Calculated properties

orthorhombic Sc-Zr-Al compound Sc3Zr4Al [Immm] | DFT (r2SCAN) | shear modulus of elasticity 41.5 GPa | Young's modulus (Y) 106 GPa | Poisson ratio 0.28 | crystal density 4.78 g/cc | hydrostatic bulk modulus 78.9 GPa | universal anisotropy 1.1
tetragonal Y2IrPt3Si4 (yttrium iridium platinum silicide) [P-4m2] | DFT (r2SCAN) | shear modulus of elasticity 71.8 GPa | Young's modulus (Y) 190 GPa | Poisson ratio 0.32 | crystal density 10.5 g/cc | hydrostatic bulk modulus 178 GPa | universal anisotropy 0.21
orthorhombic Yb-Mg-Au compound YbMgAu [Pnma] | DFT (r2SCAN) | shear modulus of elasticity 25.7 GPa | Young's modulus (Y) 67.7 GPa | Poisson ratio 0.32 | crystal density 9.60 g/cc | hydrostatic bulk modulus 62.0 GPa | universal anisotropy 0.64
CaLa2Mg5 [I4/mmm] | DFT (r2SCAN) | shear modulus of elasticity 13.9 GPa | Young's modulus (Y) 36.4 GPa | Poisson ratio 0.31 | crystal density 3.16 g/cc | hydrostatic bulk modulus 31.9 GPa | universal anisotropy 6.8
tetragonal La-Mg-Ga compound LaMg2Ga2 [I4/mmm] | DFT (r2SCAN) | shear modulus of elasticity 45.3 GPa | Young's modulus (Y) 108 GPa | Poisson ratio 0.19 | crystal density 4.74 g/cc | hydrostatic bulk modulus 59.0 GPa | universal anisotropy 0.19
orthorhombic ScMoB3 (scandium molybdenum boride) [Cmcm] | DFT (r2SCAN) | shear modulus of elasticity 224 GPa | Young's modulus (Y) 517 GPa | Poisson ratio 0.15 | crystal density 5.79 g/cc | hydrostatic bulk modulus 248 GPa | universal anisotropy 0.15
hexagonal Ca-Cu-Zn compound CaCu2Zn [P6_3/mmc] | DFT (r2SCAN) | shear modulus of elasticity 26.5 GPa | Young's modulus (Y) 69.0 GPa | Poisson ratio 0.30 | crystal density 5.17 g/cc | hydrostatic bulk modulus 54.3 GPa | universal anisotropy 1.3
tetragonal YCrO4 (yttrium chromate(V)) [I4_122] | r2SCAN+U | shear modulus of elasticity 50.0 GPa | Young's modulus (Y) 134 GPa | Poisson ratio 0.34 | crystal density 4.31 g/cc | hydrostatic bulk modulus 135 GPa | universal anisotropy 2.3; vs lab value: YCrO4 (zircon, I41/amd): bulk modulus = 136 GPa (powder, 300 K, high-pressure XRD)
orthorhombic HgCdS2 (mercury cadmium sulfide) [Pna2_1] | r2SCAN+rVV10 | shear modulus of elasticity 14.5 GPa | Young's modulus (Y) 40.3 GPa | Poisson ratio 0.39 | crystal density 6.18 g/cc | hydrostatic bulk modulus 62.1 GPa | universal anisotropy 0.25
monoclinic Lu(OH)2Br [P2_1/m] | r2SCAN+rVV10 | shear modulus of elasticity 34.1 GPa | Young's modulus (Y) 85.5 GPa | Poisson ratio 0.25 | crystal density 6.61 g/cc | hydrostatic bulk modulus 53.3 GPa | universal anisotropy 1.2
tetragonal La2Co3RuGe4 (lanthanum cobalt ruthenium germanide) [P-4m2] | DFT (r2SCAN) | shear modulus of elasticity 68.3 GPa | Young's modulus (Y) 171 GPa | Poisson ratio 0.25 | crystal density 7.96 g/cc | hydrostatic bulk modulus 111 GPa | universal anisotropy 0.27
tetragonal Fe-Co-Pt-Cu compound Fe2CoPt4Cu [P4mm] | DFT (r2SCAN) | shear modulus of elasticity 87.5 GPa | Young's modulus (Y) 232 GPa | Poisson ratio 0.32 | crystal density 15.4 g/cc | hydrostatic bulk modulus 220 GPa | universal anisotropy 0.79
tetragonal Na2MgB4N4H20 [I4_1/a] | DFT (r2SCAN) | shear modulus of elasticity 6.6 GPa | Young's modulus (Y) 17.5 GPa | Poisson ratio 0.33 | crystal density 1.17 g/cc | hydrostatic bulk modulus 16.9 GPa | universal anisotropy 0.59
tetragonal HgCd4O5 (mercury cadmium oxide) [I4/m] | DFT (r2SCAN) | shear modulus of elasticity 43.4 GPa | Young's modulus (Y) 119 GPa | Poisson ratio 0.36 | crystal density 9.12 g/cc | hydrostatic bulk modulus 145 GPa | universal anisotropy 0.02
La4SnPS2 [P2/m] | r2SCAN+rVV10 | shear modulus of elasticity 39.5 GPa | Young's modulus (Y) 99.7 GPa | Poisson ratio 0.26 | crystal density 5.61 g/cc | hydrostatic bulk modulus 69.6 GPa | universal anisotropy 1.3
hexagonal Ba3Ir2NbO9 (barium iridium niobium oxide) [P6_3/mmc] | DFT (r2SCAN) | shear modulus of elasticity 67.0 GPa | Young's modulus (Y) 176 GPa | Poisson ratio 0.31 | crystal density 8.33 g/cc | hydrostatic bulk modulus 155 GPa | universal anisotropy 0.07